Computed values

[r²SCAN] fcc Au: electronic DOS in a window of about ±0.2 eV centered on the Fermi energy = 0.272 states/eV per atom, Fermi-surface average of vF = 14.16 10⁵ m/s, G_VRH = 18.35 GPa, aggregate Young's modulus Y (VRH) = 52.94 GPa, elastic tensor component C11 = 169.2 GPa, elastic tensor component C12 = 147.5 GPa [lab value: shear modulus = 27 GPa, Young's modulus = 78 GPa (fcc), C11 = 186 GPa (fcc), C12 = 163.8 GPa (fcc, single crystal, 298 K)]
[PET-OMat-S+D3(BJ) (machine-learned potential)] trigonal Mg2CaAs2 [P-3m1, #164], +0.8% equibiaxial strain in (0001) (remark: without LO-TO splitting): ω_max(Γ) = 278 cm-1
[vdW-DF-C09] hexagonal Al2MgSiO6 [P-6m2, #187]: atomic volume = 10 Å3/atom
[PBEsol] trigonal AlGa2P3 [P3m1, #156]: mass density = 3.548 g/cc, mean nearest-neighbour (NN) spacing = 2.358 angstrom, a-axis length = 3.854 angstrom, unit-cell edge length c = 9.438 angstrom, average nearest-neighbor distance at the 4-coordinate P site = 2.360 angstrom
[PET-MAD-S 1.6 (machine-learned potential)] monoclinic TaSrNO2 [C2/m, #12]: bulk modulus K = 164 GPa
[PBE] rhombohedral Hf3Si3N8 [R3, #146] (remark: doubtful: it includes the strain energy of another functional's geometry): formation energy per atom = -1.2 eV/atom
[HSE06@PBE] tetragonal ZnSrNF [P4/nmm, #129]: calculated Eg (direct) = 2.549 eV
[PBEsol] β-Ge3N4, P63 before optimization: static dielectric constant = 10 [lab value: Ge3N4 (phase not stated): static permittivity = 6.5 (film)]
[revPBE] rhombohedral ordered Cs0.5Na0.5F [R-3m, #166], +1.5% equibiaxial strain in (0001): average electron effective mass = 0.47 m0
[SevenNet-0 (machine-learned potential)] MgInAlO4 [R3m]: bulk modulus K = 153 GPa
[GFN1-xTB (tight binding)] h-BN [P63/mmc, #194], under uniaxial strain of -2% in the [11-20] direction (remark: doubtful): directionally averaged hole effective mass (harmonic mean) = 1.236 m0
[PBEsol] tetragonal NbP [I41md, #109], P = 6 GPa (remark: without LO-TO splitting): ω_max(Γ) = 405 cm-1 [lab value: NbP (non-centrosymmetric body-centred tetragonal (NbAs type), I41md) at ambient pressure: highest zone-centre phonon = 389.2 cm⁻¹ (single crystal, 300 K, polarized micro-Raman)]